Calculated properties

MgSnSiGeN₄ (#8), -1% biaxial strain in the (001) plane by DFT (PBEsol) -> volume 12.4 Å³/atom
AlSc₆N₇ (#12) by DFT (PBE) -> lowest optical phonon at the zone centre (negative if imaginary) -62.77 cm⁻¹
Al₃ScO₆ (#146) by DFT (PBEsol) -> density 3.927 g/cm³, mean distance to the nearest neighbour 1.904 Å, lattice constant a 4.967 Å, lattice constant c 13.18 Å, mean distance from the Al site to its 6 nearest neighbours 1.923 Å
Al₂TiLa₃O₉ (#123) by SCAN (remark: doubtful: it includes the strain energy of another functional's geometry) -> formation energy -3.65 eV/atom
C15 Cr₂Nb, -1% biaxial strain in the (111) plane by DFT (PBE) -> volume 13.8 Å³/atom; vs lab value: unstrained Cr2Nb (Fd-3m): volume 14.13 Å³/atom (diffraction)
Al₂BaB₂O₇ (#155), -3% biaxial strain in the (0001) plane by revPBE+D3 (remark: doubtful) -> hole mass (harmonic mean over directions) 6.223 m_e
HfPbSi₃O₉ (#188) by MACE-MPA-0 (machine-learned potential) -> volume 14.2 Å³/atom
V₂RuBiO₆ (#146) by PET-OMat-S (machine-learned potential) (remark: not the ground state) -> volume 12.0 Å³/atom
Co₃Rh (#187) by DFT (PBE) -> volume 11.9 Å³/atom
CaZrO3 (Cm) by DFT (PBE) -> formation energy -3.22 eV/atom; vs lab value: CaZrO3 (Pnma): formation enthalpy -1765.2 kJ/mol (298 K)
Ta₆O (#12), -1% biaxial strain in the (001) plane by DFT (PBEsol) -> density of states within about 0.2 eV of the Fermi level 0.529 states/eV per atom, energy relative to the unstrained cell 3.675 meV/atom, mean in-plane stress, positive in tension -3.535 GPa
Zn₅Hg₃S₈ (#156) by Stillinger-Weber (force field) -> bulk modulus 87 GPa
CdMgSSe (#25), -1% biaxial strain in the (001) plane by r2SCAN meta-GGA -> theoretical smallest direct gap 2.211 eV
BiPS₄ (#63) by LAK -> volume 27.3 Å³/atom; vs lab value: BiPS4 (Ibca): volume 24.13 Å³/atom (diffraction)
BiYH₂O₄ (#6) by DFT (PBEsol) -> volume 11.6 Å³/atom
ZnZr₂Hf (#225) by DFT (PBE) -> density 8.666 g/cm³, mean distance to the nearest neighbour 2.982 Å, lattice constant a 6.888 Å, mean distance from the Zn site to its 8 nearest neighbours 2.982 Å
Hf2ZrNbN4 (P-6m2) by PET-MAD-S 1.6 (machine-learned potential) -> volume 11.4 Å³/atom
Al₂InSc₂N₅ (#166) by PET-MAD-S 1.6 (machine-learned potential) -> lowest optical phonon at the zone centre (negative if imaginary) 106.1 cm⁻¹
trigonal Mg₃Sb₂, +1% biaxial strain in the (11-20) plane by PET-OMat-S (machine-learned potential) -> energy relative to the unstrained cell 0.964 meV/atom, mean in-plane stress, positive in tension 0.602 GPa
L12 Co₃Ta, -1.5% biaxial strain in the (110) plane by r²SCAN+rVV10 -> density of states within about 0.2 eV of the Fermi level 0.683 states/eV per atom, mean Fermi velocity 3.112 10⁵ m/s
Co₆WMo (#187) by PET-OMat-S (machine-learned potential) -> lowest optical phonon at the zone centre (negative if imaginary) 119.6 cm⁻¹
MoWTe₄ (#11), +0.75% shear strain between [100] and [010] by PBE+D3(BJ) -> mean distance to the nearest neighbour 2.737 Å, shortest distance from Mo to its first shell of neighbours 2.702 Å, longest distance from Mo to its first shell of neighbours 2.886 Å
ScZrGa2 (Pmmm), -2% biaxial strain in the (001) plane by MACE-MPA-0 (machine-learned potential) -> energy relative to the unstrained cell 7.744 meV/atom, mean in-plane stress, positive in tension -3.209 GPa
SnGe2N4 (Imma), +1% biaxial strain in the (001) plane by HSE06@PBE -> theoretical band gap 1.69 eV
Ni₃Fe₁₃ (#123) by AM05 (remark: doubtful: it includes the strain energy of another functional's geometry) -> formation energy 0.04 eV/atom
TiSiO4 (F-43m), at 4 GPa by DFT (PBEsol) -> lowest optical phonon at the zone centre (negative if imaginary) -110.6 cm⁻¹, mean electronic relative permittivity 2.577, long-wavelength refractive index (mean over directions) 1.605, birefringence (extraordinary less ordinary index) 0.000
rock-salt PbSe (#225) by DFT-LDA -> volume 27.4 Å³/atom; vs lab value: volume 28.71 Å³/atom (diffraction)
FeSbO₄ (#22), +1.6% biaxial strain in the (100) plane by r2SCAN meta-GGA -> volume 12.6 Å³/atom
rock-salt ScP (#225) by DFT (PBE) (remark: without LO-TO splitting) -> highest zone-center phonon frequency 302 cm-1
Ni₃Pt₃Fe₂ (#99), +2% uniaxial strain along [001] by DFT (PBE) -> density of states within about 0.2 eV of the Fermi level 0.875 states/eV per atom, spin polarisation near the Fermi level -60.17 %, largest spin moment on one atom 3.035 μB
NbRu (P4/mmm) by DFT (PBE) -> density of states within about 0.2 eV of the Fermi level 1.219 states/eV per atom, mean Fermi velocity 4.428 10⁵ m/s
AlPbLiP₂ (#47), on the lattice of LiPbAlAs2 by DFT-LDA -> mean distance to the nearest neighbour 2.596 Å, mean distance from the P site to its 4 nearest neighbours 2.571 Å